At the rMS-RPBEl level, LaCoNiAs2 (I-4m2) (remark: doubtful: it relaxed to a cell whose proportions differ from the given one's by over 8%) shows a volume per atom of 17.4 Å³/atom. According to BLYP, Li3SO4F (P-43m, cubic) has a volume per atom of 10.8 Å³/atom. According to PET-OMAD-S (machine-learned potential), chalcopyrite BeGeAs2 has a volume per atom of 19.6 Å³/atom. According to DFT (PBEsol), Hf5Pd (P4/mmm, tetragonal) has a volume per atom of 20.2 Å³/atom. At the DFT-LDA level, CsRb2At3 (P-3m1, trigonal) shows a volume per atom of 50.8 Å³/atom. According to Stillinger-Weber (force field), Hg2Zn4S5Se (R3m, rhombohedral) (+1% biaxial strain parallel to (0001)) has a volume per atom of 22.2 Å³/atom. At the HSE06 hybrid DFT level, La4Pd3O8 (I4/mmm, tetragonal) (-0.8% biaxial strain parallel to (001)) shows a volume per atom of 14.4 Å³/atom. At the r2SCAN+SOC level, IrCu (P4mm, tetragonal) shows a volume per atom of 13.0 Å³/atom. According to r2SCAN+rVV10, BaPb3O4 (I4mm, tetragonal) (remark: doubtful: it relaxed to a cell whose proportions differ from the given one's by over 8%) has a volume per atom of 19.9 Å³/atom. At the DFT (PBEsol) level, rock-salt hafnium(IV) carbide (Fm-3m, cubic) shows a volume per atom of 12.2 Å³/atom. According to HISS, Sc2NiAl (Pmm2) has a volume per atom of 17.8 Å³/atom. At the AM05 level, Zr2FeIn (P4/mmm, tetragonal) (remark: doubtful: it relaxed to a cell whose proportions differ from the given one's by over 8%) shows a volume per atom of 18.4 Å³/atom. At the r2SCAN meta-GGA level, scandium orthoaluminate (P21/m, monoclinic) shows a volume per atom of 11.9 Å³/atom. Experimentally, ScAlO3 (Pnma) has a volume of 9.30 Å³/atom (diffraction). At the DFT (PBEsol) level, Mo2CoB2 (Immm) (-0.5% biaxial strain in the (001) plane) shows a volume per atom of 10.0 Å³/atom. At the HSE06 hybrid DFT level, CsRb4I5 (Immm, orthorhombic) shows a volume per atom of 53.3 Å³/atom. At the HSE06 hybrid DFT level, ferruccite (sodium borofluoride) (at p = 1.5 GPa) shows a volume per atom of 11.6 Å³/atom. When NaBF4 (Cmcm) at ambient pressure is measured, the volume is 12.11 Å³/atom (diffraction). According to rVV10, CuGaSTe (P-3m1, trigonal) has a volume per atom of 24.2 Å³/atom. According to r2SCAN meta-GGA, K2ScSbTe3S (Pm) has a volume per atom of 32.1 Å³/atom. According to r2SCAN meta-GGA, MnPtCu2 (I4/mmm, tetragonal) has a volume per atom of 13.2 Å³/atom. According to r2SCAN+SOC, BeCd3S4 (I-42m, tetragonal) has a volume per atom of 22.0 Å³/atom. At the MACE-MPA-0 (machine-learned potential) level, LaIr3Cu2 (P6/mmm, hexagonal) shows a volume per atom of 17.3 Å³/atom. According to GFN1-xTB (tight binding), beryllium selenide (P4/nmm, tetragonal) (remark: doubtful: it relaxed to a cell whose proportions differ from the given one's by over 8%) has a volume per atom of 19.3 Å³/atom. At the DFT-LDA level, elemental phosphorus (Amm2, orthorhombic) shows a volume per atom of 18.9 Å³/atom. When P (Cmce) is measured, the volume is 19.03 Å³/atom (293 K, diffraction). At the r2SCAN+D3(BJ) level, Mg2HgGe (Fm-3m, cubic) shows a volume per atom of 19.6 Å³/atom. At the MS-PBEl level, BaSr3H4As4 (Imm2, orthorhombic) shows a volume per atom of 25.7 Å³/atom. According to r2SCAN meta-GGA, TiMo2Si2C5 (R3m, rhombohedral) has a volume per atom of 11.8 Å³/atom. According to PET-OMAD-S (machine-learned potential), NbTaRuC (P-6m2, hexagonal) has a volume per atom of 13.5 Å³/atom. According to r2SCAN meta-GGA, Ta6NiPt3 (Amm2) (+0.75% biaxial strain in the (100) plane) has a volume per atom of 16.7 Å³/atom. At the PET-MAD-S 1.6 (machine-learned potential) level, Ga4AlP2BiSb2 (Cm, monoclinic) shows a volume per atom of 25.7 Å³/atom. At the SCAN+rVV10 level, RbCsMgBrCl3 (I4mm, tetragonal) (+2% biaxial strain parallel to (001)) shows a volume per atom of 31.2 Å³/atom. According to AM05, NiCuAl (Cmcm, orthorhombic) has a volume per atom of 11.6 Å³/atom. At the r2SCAN+D3(BJ)+SOC level, Zr2Sb (P4/nmm, tetragonal) shows a volume per atom of 22.3 Å³/atom.